When Pt3Rh (P-6m2) is calculated with DFT-r2SCAN (remark: doubtful), the intrinsic resistivity at 300 K is 23.8 uOhm cm.
When zincblende cadmium sulfide (F4̄3m) is calculated with r2SCAN-L, the volume is 25.6 Å³ per atom. Experimentally, it has a volume of 24.81 Å³/atom (diffraction).
When monoclinic NaHF (C2/m) is calculated with PET-MAD-S 1.6 (machine-learned potential), the ΔHf is -1.90 eV atom⁻¹.
We ran DFT-HSE06 on B4NP2As (Pm) and found that its ΔHf is -0.21 eV atom⁻¹.
We ran DFT-HSE06 on monoclinic Li₃BiSe₃S (Cm) and found that its D_calc is 4.139 g/cm^3, its average nearest-neighbor distance ⟨dNN⟩ is 2.465 Å, its cell length a is 8.352 Å, its lattice parameter b is 8.383 Å, its unit-cell edge length c is 7.060 Å and its lattice angle β of the conventional cell is 125.9 degrees.
We ran DFT-r2SCAN on cubic lead metasilicate (Pm3̄m) ((001) plane strained biaxially by -3%) (remark: without LO-TO splitting) and found that its highest optical phonon frequency at Γ is 650 cm^-1.
When tetragonal WPt₂Cu (P4/mmm) ((100) plane strained biaxially by -1.5%) is calculated with EAM (force field) (remark: without LO-TO splitting), the highest optical phonon frequency at Γ is 204 cm^-1.
We ran BEEF-vdW on trigonal TaRe₂S₅Se (P3m1) and found that its magnetization M is 0.08 μB per atom.
When cinnabar-type CdTe (P3121) is calculated with DFT-r2SCAN, the lowest ω_opt(Γ) (< 0 if imaginary) is 16.36 cm^-1.
When monoclinic Cd₂Mg₄SOTe₄ (C2) is calculated with DFT-r2SCAN, the mean radius of the first coordination shell around the magnesium site is 2.612 Å.
When rhombohedral CuSCO₃F₃ (R3̄) is calculated with RS-DDH, the calculated energy gap is 6.16 eV.
We ran DSH on Cl3F (Cmc21) (at 4 GPa) and found that its calculated energy gap is 5.43 eV.